Calculated properties

Mo3RuNi2Si3 in P3m1, +0.5% biaxial strain in the (0001) plane / DFT (PBE) / perpendicular strain ε$_{⊥}$ along the (0001) normal -0.431 %
Zn$_{7}$S$_{6}$Se in Imm2, #44 / hybrid DFT (HSE06) / calculated band gap 3.01 eV
ordered NbS$_{0.25}$Se$_{1.75}$ in P3m1, #156, ε$_{biax}$ = -2% in the (0001) plane / GFN1-xTB (tight binding) / calculated band gap 0.00 eV
LuAuSSe in I4$_{1}$md, #109 / DFT-LDA / electronic DOS in a window of about ±0.2 eV centered on the Fermi energy 0.215 states/eV per atom
MnFeGe$_{2}$ in P2$_{1}$, #4, under uniaxial strain of +0.8% in the [100] direction / DFT (PBE) / magnetic moment per atom 0.79 μB per atom
HgSn4S5 in I4/mmm / DFT (PBE) / volume per atom 24.8 Å³/atom
4H-silicon carbide in P6$_{3}$mc, #186, ε$_{biax}$ = +1.2% in the (0001) plane / PET-OMat-S (machine-learned potential) / ΔE vs. the undeformed cell 5.272 meV/atom / average in-plane stress (tensile positive) 6.547 GPa
Nb$_{2}$TiVO$_{8}$ in Pmmm, #47 / MACE-MPA-0 (machine-learned potential) / Hill-averaged shear modulus G$_{H}$ 70.51 GPa / VRH-averaged elastic modulus E 189.0 GPa
P (phosphorus), isolated sheet / RPBE / ionization potential 5.04 eV
TiNbVN$_{3}$ in P3m1, #156 / WC / electronic DOS in a window of about ±0.4 eV centered on the Fermi energy 0.460 states/eV per atom
MnTiO$_{4}$ in Cmmm, #65, ε$_{biax}$ = +1.6% in the (100) plane / DFT-LDA / volume per atom 9.7 Å³/atom
InB$_{2}$N$_{3}$ in P3m1, #156 / rev-vdW-DF2 (remark: doubtful: the average over energy may be far from the value at the Fermi level itself, and can even change the other way) / electronic DOS in a window of about ±0.4 eV centered on the Fermi energy 0.204 states/eV per atom
ordered Zr$_{0.25}$Ti$_{0.75}$O$_{2}$ in Immm, #71, ε$_{biax}$ = -1% in the (001) plane / DFT (PBE) / calculated E$_{g}$ (direct) 2.099 eV
ordered Hf$_{0.5}$Ti$_{0.5}$O$_{2}$ in I$\bar{4}$m2, #119, ε$_{biax}$ = +1.6% in the (001) plane / HSEsol / calculated band gap 3.60 eV [measured: Hf0.5Ti0.5O2 (orthorhombic, Pbcn): optical gap = 3.42 eV (film, annealed, indirect allowed transition, XPS Hf:Ti 0.38:0.62, optical absorption)]
Ca$_{2}$Au$_{2}$Pb in P4/mbm, #127, under uniaxial strain of +1% in the [110] direction / DFT (PBEsol) / volume per atom 24.4 Å³/atom [measured: unstrained Ca2Au2Pb (P4/mbm): volume = 24.72 Å³/atom (293 K, diffraction)]
ordered W$_{0.75}$Mo$_{0.25}$S$_{0.5}$Se$_{1.5}$ in Pm, #6 / GFN1-xTB (tight binding) / harmonic mean of the directional hole effective masses 0.776 m_e